Calculations on ZrHfSi2Se8 (I-4, tetragonal) with MVS yield a theoretical band gap of 0.47 eV.
Calculations on Bi2SrHg4 (R-3m, rhombohedral) with PBEsol yield a theoretical band gap of 0.00 eV.
Calculations on a sheet of TaSe2 with HSE06+D3(BJ) yield a theoretical band gap of 0.00 eV.
Calculations on CsNaZn2AsP (Pm) (2 + 2 superlattice) with r2SCAN0 yield a theoretical band gap of 1.75 eV.
With HSE06, we obtain for GaZnPd4Zr2 (P-3m1, trigonal) (1:1 superlattice) a theoretical band gap of 0.00 eV.
Calculations on SnInAu2 (P-6m2, hexagonal) (3:3 superlattice) with PBEsol yield a theoretical band gap of 0.00 eV.
Calculations on D03 W3Ta with r²SCAN yield a theoretical band gap of 0.00 eV.
Calculations on SnTeSe (P-3m1) (4 + 4 superlattice) with N12-SX yield a theoretical band gap of 0.00 eV.
With HSE06, we obtain for Ta2Te2Se3S3 (Pm, monoclinic) (1:1 superlattice) a theoretical band gap of 0.00 eV.
With PBE0@PBE, we obtain for anatase-type SnO2 a theoretical band gap of 3.96 eV. As measured, SnO2 (P42/mnm) has a band gap of 3.3 eV (powder, diffuse-reflectance absorption edge).
Calculations on Ta2Mo2CoIrRh2 (Pmmm) (2 + 2 superlattice) with HSE12 yield a theoretical band gap of 0.00 eV.
Calculations on scheelite HfGeO4 with HSE06 yield a theoretical band gap of 6.18 eV.
With r²SCAN, we obtain for Zn2SnGeAs4 (I-4) (1 + 1 superlattice) (remark: doubtful: a label or description may not fit the structure that was computed) a theoretical band gap of 0.46 eV.
Calculations on TiGeO4 (P-421m) (2 + 2 superlattice) with HSEsol yield a theoretical band gap of 3.19 eV.
Calculations on Mg2SiGeO6 (Amm2, orthorhombic) (2:2 superlattice) with PBEsol0 yield a theoretical band gap of 6.18 eV.
Calculations on Sc4SbAsS2 (R-3m, rhombohedral) (1:1 superlattice) with HSE06 yield a theoretical band gap of 0.00 eV.
Calculations on Zn4S2TeSe (I-4, tetragonal) (1:1 superlattice) with r²SCAN yield a theoretical band gap of 2.02 eV.
With HSE06, we obtain for Cr8NbTaHf2 (P-4m2, tetragonal) (2:2 superlattice) a theoretical band gap of 0.00 eV.
Calculations on CuIrTi2Zr2 (P4/mmm, tetragonal) (1:1 superlattice) with r²SCAN yield a theoretical band gap of 0.00 eV.
Calculations on GaCoGe (Pnma, orthorhombic) with LDA yield a theoretical band gap of 0.00 eV.
Calculations on Pb2MgCaP4 (P222_1, orthorhombic) (2:2 superlattice) with HSE06 yield a theoretical band gap of 1.20 eV.
With r²SCAN, we obtain for GaAlCr4 (P4/nmm, tetragonal) (2:2 superlattice) a theoretical band gap of 0.00 eV.
Calculations on InAlGa2PAs3 (Pm, monoclinic) (1:1 superlattice) with PBEsol yield a theoretical band gap of 0.57 eV.
Calculations on MnCaSbH (P4/nmm, tetragonal) with PBEsol+DMFT (remark: not the ground state) yield a theoretical band gap of 0.00 eV.
Calculations on chalcopyrite CuAlS2 (I-42d) with HSE06 yield a theoretical band gap of 3.18 eV. As measured, it has a band gap of 3.5 eV (chalcopyrite, 298 K).
Calculations on CuAgSc2S4 (I-4) (1 + 1 superlattice) with HSE12s yield a theoretical band gap of 2.65 eV.
Calculations on AgCuY2Sr2SeSTe4 (Amm2, orthorhombic) (1:1 superlattice) with sX-LDA yield a theoretical band gap of 1.24 eV.
With HSE12s, we obtain for a two-dimensional crystal of SnZnO3 (bilayer, parallel stacking, O above subsurface O) a theoretical band gap of 0.41 eV.
Calculations on AgYO2 (P6_3/mmc, hexagonal) with HSE06 yield a theoretical band gap of 3.87 eV.
With PBEsol, we obtain for Cu3Rh (I4/mmm, tetragonal) a theoretical band gap of 0.00 eV.
With GW (G0W0@r2SCAN), we obtain for Ga3P2As (I-4m2) a theoretical band gap of 2.04 eV.
With LDA, we obtain for CdSbP (R3m, rhombohedral) a theoretical band gap of 0.00 eV.